Calculated properties

1. ordered Hf0.5Zr0.5O2 [Pm, monoclinic]: G0W0@r²SCAN min. Eg^dir (G0W0, r2SCAN start) 5.93 eV, energy difference between the lowest direct and fundamental quasiparticle gaps (G₀W₀, r²SCAN starting point) 0.33 eV
2. ordered W0.5Mo0.5S2 [P-6m2, hexagonal]: G0W0@r²SCAN min. Eg^dir (G0W0, r2SCAN start) 1.97 eV, energy difference between the lowest direct and fundamental quasiparticle gaps (G₀W₀, r²SCAN starting point) 0.60 eV [experiment: W0.5Mo0.5S2 (alloy, P63/mmc): smallest direct gap = 1.92 eV (80 K, reflectance)]
3. SrMgH2F2 [Cmc21, orthorhombic], start: r²SCAN: G0W0@r²SCAN min. Eg^dir (G0W0, r2SCAN start) 6.66 eV, energy difference between the lowest direct and fundamental quasiparticle gaps (G₀W₀, r²SCAN starting point) 0.00 eV
4. Cs2LiSbS4 [I-42m, tetragonal]: G0W0@r²SCAN min. Eg^dir (G0W0, r2SCAN start) 4.28 eV, energy difference between the lowest direct and fundamental quasiparticle gaps (G₀W₀, r²SCAN starting point) 0.00 eV
5. K2PtCl6-type Rb2HfCl6, start: r²SCAN: G0W0@r²SCAN min. Eg^dir (G0W0, r2SCAN start) 7.07 eV, energy difference between the lowest direct and fundamental quasiparticle gaps (G₀W₀, r²SCAN starting point) 0.00 eV
6. hexagonal HgO [P3121, trigonal], start: r²SCAN: G0W0@r²SCAN min. Eg^dir (G0W0, r2SCAN start) 2.66 eV, energy difference between the lowest direct and fundamental quasiparticle gaps (G₀W₀, r²SCAN starting point) 0.13 eV
7. NbOBr2 [C2, monoclinic], start: r²SCAN: G0W0@r²SCAN min. Eg^dir (G0W0, r2SCAN start) 2.23 eV, energy difference between the lowest direct and fundamental quasiparticle gaps (G₀W₀, r²SCAN starting point) 0.13 eV
8. KAlSe2 [I4/mcm, tetragonal]: G0W0@r²SCAN min. Eg^dir (G0W0, r2SCAN start) 4.82 eV, energy difference between the lowest direct and fundamental quasiparticle gaps (G₀W₀, r²SCAN starting point) 0.03 eV
9. Mg4GeS5 [I4], start: r²SCAN: G0W0@r²SCAN min. Eg^dir (G0W0, r2SCAN start) 2.65 eV, energy difference between the lowest direct and fundamental quasiparticle gaps (G₀W₀, r²SCAN starting point) 0.14 eV
10. AlTaO4 [I41md]: G0W0@r²SCAN min. Eg^dir (G0W0, r2SCAN start) 4.94 eV, energy difference between the lowest direct and fundamental quasiparticle gaps (G₀W₀, r²SCAN starting point) 0.00 eV
11. wolframite-type ScTaO4 [P2/c, monoclinic]: G0W0@r²SCAN min. Eg^dir (G0W0, r2SCAN start) 6.36 eV, energy difference between the lowest direct and fundamental quasiparticle gaps (G₀W₀, r²SCAN starting point) 0.00 eV
12. delafossite AgScO2: G0W0@r²SCAN min. Eg^dir (G0W0, r2SCAN start) 4.35 eV, energy difference between the lowest direct and fundamental quasiparticle gaps (G₀W₀, r²SCAN starting point) 0.65 eV
13. TlOCl [R-3m, rhombohedral], start: r²SCAN: G0W0@r²SCAN min. Eg^dir (G0W0, r2SCAN start) 2.10 eV, energy difference between the lowest direct and fundamental quasiparticle gaps (G₀W₀, r²SCAN starting point) 0.20 eV
14. beta-SrAl2O4 [P63, hexagonal]: G0W0@r²SCAN min. Eg^dir (G0W0, r2SCAN start) 7.19 eV, energy difference between the lowest direct and fundamental quasiparticle gaps (G₀W₀, r²SCAN starting point) 0.00 eV [experiment: SrAl2O4 (P21): band gap = 6.5 eV]
15. MgInGaTe4 [I-4], start: r²SCAN: G0W0@r²SCAN min. Eg^dir (G0W0, r2SCAN start) 1.81 eV, energy difference between the lowest direct and fundamental quasiparticle gaps (G₀W₀, r²SCAN starting point) 0.00 eV
16. Na2TiS3 [Imm2, orthorhombic]: G0W0@r²SCAN min. Eg^dir (G0W0, r2SCAN start) 2.75 eV, energy difference between the lowest direct and fundamental quasiparticle gaps (G₀W₀, r²SCAN starting point) 0.00 eV